WTeSe (C2/m) / r2SCAN+rVV10 / monolayer work function 4.71 eV / monolayer thickness t (top to bottom atomic plane) 3.74 angstrom / monolayer strain on release from the crystal -0.2 % / centre-to-centre layer separation in the crystal 6.86 angstrom / minimum interlayer atom–atom distance 3.77 angstrom
CaSi2B2O8 (Pnma) / r2SCAN / volume 10.5 Å³/atom [experiment: volume = 10.45 Å³/atom (298 K, diffraction)]
YCrWO6 (yttrium chromium tungsten oxide) (Pna2_1), (210) face, terminated by O (out of 7 O) over 3 O, O, YW, Cr, CrW, 6 O (out of 7 O) and O / r2SCAN+U / E_surf 1.30 J/m2
Cd2SnSiAs4 (I-4), In_Cd center, 2a site, fractional coordinates 0, 0, 0, growth limit where the defect forms most readily / r2SCAN+rVV10 with HSE06 band edges / ΔE_f(q = +1) with the Fermi energy at the VBM -0.48 eV / ΔE_f(q = 0) with the Fermi energy at the VBM 0.43 eV
2H-WSe2 (P63/mmc), Co on W's site / r2SCAN+rVV10 with HSE06 band edges / zero-phonon transition energy for hole capture by the q = -1 defect 0.76 eV / lattice relaxation energy for hole capture by the -1 charge state 0.07 eV / free-to-bound emission peak (radiative hole capture, initial q = -1) 0.69 eV / luminescence band width at 300 K for capture of a hole by the defect with charge -1 0.14 eV
Mg2SeS (P3m1), F on S's site / r2SCAN with HSE06 band edges / (+/0) donor level above the valence band 3.02 eV / (+/0) donor level below the conduction band 0.83 eV / (0/-) acceptor level above the valence band 3.39 eV / (0/-) acceptor level below the conduction band 0.46 eV
(101) rutile MgF2 surface, terminated by F over Mg / r2SCAN / energy of occupied surface states above the valence band maximum 0.61 eV / unoccupied surface-state depth (E_c − E_ss) 0.35 eV / average surface stress (f_xx + f_yy)/2 (positive in tension) 0.9 N/m
(101) C24H18CuN2O8 surface (P-1), terminated by OH (out of OH2) over C2OH (out of C3OH), C5O2H3 (out of C5O2NH4) and Cu, from the bulk band edges / HSE06 / EA 4.07 eV
Ba3In4O9 (barium indium oxide) (R32), (01-12) face, terminated by half a plane of BaO over O / r2SCAN / displacement of surface barium atoms away from the middle of the slab -0.22 angstrom / displacement of surface oxygen atoms away from the middle of the slab 0.06 angstrom
(001) monoclinic CoGeO3 surface, terminated by O over O, O and Ge / r2SCAN+U / m_loc of the uppermost Co sites 2.51 μB
wurtzite ZnO (P63mc), Na on Zn's site next to a vacancy of Zn / r2SCAN (remark: the host may rearrange around Na_Zn–v_Zn(0)) / (0/2-) transition level above the valence band 0.35 eV
Ba6SrZr(BO3)6 (R-3), Tb_Sr center / HSE06 (remark: further charges may be stable; 4f levels left out) / (+/0) donor level above the valence band 5.14 eV / (+/0) donor level below the conduction band 0.74 eV